DFT results

compound  symmetry  case  method  remark  result  experimental value
Al$_4$P$_3$As  I$\bar{4}$2m, #121  -  LDA  -  single-crystal elastic constant C13 63.43 GPa; single-crystal elastic constant C33 127.9 GPa; single-crystal elastic constant C44 61.94 GPa; ν (Hill average) 0.264; Vickers hardness (empirical model) 7.204 GPa; longitudinal wave velocity of the polycrystalline aggregate 7.304 km s⁻¹  -
Mg2CdZn3O6  Cm  -1.5% uniaxial strain along [001]  r2SCAN+D3(BJ)  doubtful  directionally averaged hole effective mass (harmonic mean) 0.912 mₑ  -
β-indium(II) selenide  P6$_3$/mmc, #194  initial space group P63/mmc  PBE+D3(BJ)  -  bulk modulus K 27 GPa  InSe (γ, R3m): bulk modulus 24 GPa (single crystal, single-crystal XRD)
PdCo  R$\bar{3}$m, #166  (0001) plane strained biaxially by -2.25%  AM05  not the ground state  total magnetic moment per atom 0.00 μ_B/atom  unstrained PdCo (alloy, Fm-3m): saturation moment per atom 1.165 μB (magnetic induction)
vanadium(IV) oxide(R)  -  -  WC  -  total magnetic moment per atom 0.33 μ_B/atom  -
YAu3  Pm-3m  -  PBEsol  -  formation energy per atom -0.54 eV/atom  -
CuSn3O4  Pmm2  on the lattice of CdSn3O4  PBE+D3  -  electronic density of states near the Fermi level (within about 0.2 eV) 0.206 states/eV per atom  -
Sr$_2$VNbO$_6$  P4/mmm, #123  -  PBE  -  formation energy per atom -2.81 eV/atom  -